Simulation summary

fct CoPt, applied [100]–[001] shear of +3.38% by HSE06 -> magnetic moment 1.3 μB per atom; vs experiment: unstrained CoPt (P4/mmm): net moment = 1.2 μB/atom
TaCo4Al3 (P4/mmm, No. 123) by HSE06 -> formation energy -0.3 eV per atom
ZnVPO6 (Cm, No. 8) by r2SCAN-L -> volume 12 Å³ per atom
Ti4CrMoPt2 (P4/mmm, No. 123) by vdW-DF-C09 (remark: doubtful: it includes the strain energy of another functional's geometry) -> formation energy -0.6 eV per atom
CdZr3N (Cmcm) by HSE06 -> volume 18 Å³ per atom
FeCo2Al3 (I4/mmm, No. 139) by HSE06 -> formation energy -0.3 eV per atom
Cd2Hg2S3Se (Pm, No. 6) by PET-MAD-S 1.6 (machine-learned potential) -> lowest optical phonon at the zone centre (negative if imaginary) 20.01 cm⁻¹
C7H8N4Te (P21), -3% biaxial strain in the (010) plane by HISS -> theoretical smallest direct gap 2.610 eV
HfTaSe4 (P-3m1, No. 164), (0001)-plane biaxial strain: +0.5% by r2SCAN+D3(BJ) -> lattice constant a 3.639 Å, lattice constant c 12.40 Å, density 7.885 g/cm³, mean distance to the nearest neighbour 2.630 Å, shortest distance from Se to its first shell of neighbours 2.620 Å, longest distance from Se to its first shell of neighbours 2.641 Å
Al5P2AsSb2 (Imm2, No. 44) by r2SCAN -> hole mass (harmonic mean over directions) 0.268 m_e, shear modulus (Hill average) 41.28 GPa, Young's modulus (Hill average) 103.8 GPa, Poisson's ratio (Hill average) 0.258, Vickers hardness (empirical estimate) 6.234 GPa
V3HfCN3 (P4/mmm, No. 123) by v2-sregTM -> density of states within about 0.2 eV of the Fermi level 0.736 states/eV per atom, spin polarisation near the Fermi level 31.08 %, largest spin moment on one atom 0.758 μB
Na3TaF8 (C2/c), at 2 GPa by HSE03 -> theoretical band gap 6.8 eV